LaAgMgCd4 in P4/mmm; PBEsol; volume 24.2 Å³/atom
ordered ScP0.25As0.75 in Cmmm, orthorhombic; PET-OMat-S (machine-learned potential); volume 20.2 Å³/atom
KGaSiSeS3 in P1; HSE06; calculated smallest direct gap 4.295 eV
V3Mo2 in R-3m, at 6 GPa; HSE06; calculated band gap 0.00 eV
ordered Al0.5In0.5N in P-4m2, tetragonal; LDA; volume 12.5 Å³/atom
Ag3 Se4 Ta1 in P-43m, cubic; PBEsol; volume 28.5 Å³/atom
Ga2 Zr1 in Cmcm, orthorhombic; PBEsol (remark: without LO-TO splitting); top optical phonon 252 cm-1
B1 Ga3 P4 in R3m, rhombohedral, -2% uniaxial strain along [0001]; BEEF-vdW; energy relative to the unstrained cell 4.547 meV/atom; uniaxial stress, positive in tension -3.883 GPa
Pd2 Pt1 V1 in P4/mmm, tetragonal; WC; net moment 0.30 μB/atom
Ta4Hf3NbC4 in P1; PBEsol; mean distance from Hf to its 3 nearest neighbours 2.260 Å
CdI2-type hafnium disulfide, at 2 GPa; r²SCAN+D3(BJ) (remark: without LO-TO splitting); top optical phonon 351 cm-1; vs experiment: HfS2 (1T, P-3m1) at ambient pressure: highest zone-centre phonon = 337.4 cm⁻¹ (single crystal, 300 K, Raman scattering)
Ni2 Sc2 Zn1 in Immm, orthorhombic; HISS; density of states within about 0.2 eV of the Fermi level 0.446 states/eV per atom
Cd1 In2 Pt9 in P-3m1, trigonal; MACE-MPA-0 (machine-learned potential); lowest optical phonon at the zone centre (negative if imaginary) 59.70 cm⁻¹
O8 Ti1 Zn6 in Fm-3m, cubic, -0.75% uniaxial strain along [111]; r2SCAN; lowest optical phonon at the zone centre (negative if imaginary) 64.06 cm⁻¹; mean electronic relative permittivity 4.704; long-wavelength refractive index (mean over directions) 2.169; birefringence (extraordinary less ordinary index) -0.008
Au1 Cu1 Mg1 Zn1 in F-43m, cubic; PBEsol; volume 14.8 Å³/atom
C1 Si1 Sn6 in P3m1, trigonal; LDA; density of states within about 0.2 eV of the Fermi level 0.283 states/eV per atom
MgSiO3 (magnesium metasilicate) in R32, rhombohedral, at 4 GPa; PET-OMAD-S (machine-learned potential); mean lattice thermal conductivity at 300 K 18.78 W/(m K); lattice thermal conductivity across the c axis at 300 K 16.25 W/(m K); lattice thermal conductivity along the c axis at 300 K 23.85 W/(m K); mean lattice thermal conductivity at 300 K with a single isotope of each element 19.02 W/(m K); vs experiment: MgSiO3 (enstatite, Pbca) at ambient pressure: thermal conductivity = 4.5 W/(m K) (298 K, average of literature measurements, mostly 20-35 C)
α-arsenic triselenide; HSE06+D3(BJ); calculated band gap 1.75 eV; vs experiment: optical gap = 2.0 eV (monoclinic, single crystal, 10 K, direct-transition fit to absorption edge)
Al2 B1 Ir2 La1 in P4/mmm, tetragonal; SCAN; density of states within about 0.2 eV of the Fermi level 0.610 states/eV per atom
In1 K1 S2 in P3m1, trigonal; LDA; mean electron mass 0.20 m_e
RbInO2 in R-3m; PBEsol+D3; elastic constant C33 175.7 GPa; elastic constant C44 44.46 GPa; Poisson's ratio (Hill average) 0.275; longitudinal speed of sound in a polycrystal 5.083 km/s; transverse speed of sound in a polycrystal 2.831 km/s; elastic Debye temperature 379.1 K
TaAl5 in Amm2; SOGGA11; volume 16.9 Å³/atom
BaSe3 (barium triselenide) in P-421m, tetragonal; PET-OMat-S (machine-learned potential); mean lattice thermal conductivity at 300 K 0.576 W/(m K); lattice thermal conductivity across the c axis at 300 K 0.563 W/(m K); lattice thermal conductivity along the c axis at 300 K 0.601 W/(m K); mean lattice thermal conductivity at 300 K with a single isotope of each element 0.577 W/(m K); vs experiment: thermal conductivity = 1.07 W/(m K) (polycrystal, 295 K, total thermal conductivity of a semiconductor)
Al1 N4 Sc2 Y1 in P3m1, trigonal; LDA+SOC; lowest optical phonon at the zone centre (negative if imaginary) 136.0 cm⁻¹
Hg4 Se5 Te1 Zn2 in P3m1, trigonal; PET-OMAD-S (machine-learned potential); shear modulus (Hill average) 14.90 GPa; Young's modulus (Hill average) 40.67 GPa; elastic constant C11 65.78 GPa; elastic constant C12 41.03 GPa; elastic constant C13 37.22 GPa; elastic constant C33 92.50 GPa
In4NP3 in R3m, +1% biaxial strain in the (0001) plane; HSE06 (remark: doubtful: the average over energy may be far from the value at the Fermi level itself, and can even change the other way); density of states within about 0.2 eV of the Fermi level 0.031 states/eV per atom
ordered Mg0.5Zn0.5O in Cmmm, orthorhombic, +1% biaxial strain in the (001) plane, other dimensions held; WC; calculated band gap 1.96 eV; vs experiment: Mg0.5Zn0.5O (alloy, P63mc): band gap = 4.5 eV (film)
Pd2In3 in P-3m1, -0.8% biaxial strain in the (0001) plane; HSE06; density of states within about 0.2 eV of the Fermi level 0.234 states/eV per atom
K2LiAlH6 in Fm-3m, at 3 GPa; PBEsol; volume 10.5 Å³/atom
N3 Ti2 Zr1 in P4/nmm, tetragonal; PBEsol; lowest optical phonon at the zone centre (negative if imaginary) 117.6 cm⁻¹
ZrSn3S8 in R-3m; HSE06+D3(BJ); energy of formation -0.87 eV/atom
Au1 Sn1 Zr6 in Pm-3, cubic; PET-OMat-S (machine-learned potential); energy of formation -0.39 eV/atom